DFT results

## Nb2Ir5Al (space group Pmmm)
PET-OMat-S (machine-learned potential) results
B0: 255 GPa

## BaCaIn2Bi4 (space group Imma)
PET-OMAD-S (machine-learned potential) results
B0: 36 GPa

## Co3BSn (space group Pm-3m)
MACE-MPA-0 (machine-learned potential) results
B0: 182 GPa

## Ba4AsBr5 (space group Immm)
SOGGA results
B0: 23 GPa

## CuCl (space group F-43m), on the lattice of CuBr
GFN1-xTB (tight binding) results
B0: 28 GPa
experimental value: CuCl (F-43m): bulk modulus = 38.1 GPa (powder, high-pressure neutron diffraction)

## PdCu4In3 (space group P3m1)
PET-OMat-S (machine-learned potential) results
B0: 77 GPa

## FePtSe4 (space group P21/c)
PET-OMat-S (machine-learned potential) results
B0: 107 GPa

## TiRh6Ga (space group P4/mmm)
PET-OMat-S (machine-learned potential) results
B0: 211 GPa

## RuP4 (space group C2221)
PBEsol results
B0: 164 GPa

## Cd2Si (space group Fm-3m)
PET-OMAD-S (machine-learned potential) results
B0: 64 GPa

## Ba3GeO (space group Pm-3m)
PBEsol results
B0: 42 GPa

## CaMg2S3 (space group C2/m)
PET-OMat-S (machine-learned potential) results
B0: 66 GPa

## Zr3Au2 (space group I4/mmm)
PET-MAD-S 1.6 (machine-learned potential) results
B0: 102 GPa

## MgZrZn (space group P4/nmm), on the lattice of MgZrAg
r²SCAN results
B0: 55 GPa

## CoAgSn6 (space group R-3)
PET-OMat-S (machine-learned potential) results
B0: 50 GPa

## Sc4Ni3In (space group R-3m), on the lattice of Sc4Pd3In
PET-OMat-S (machine-learned potential) results
B0: 63 GPa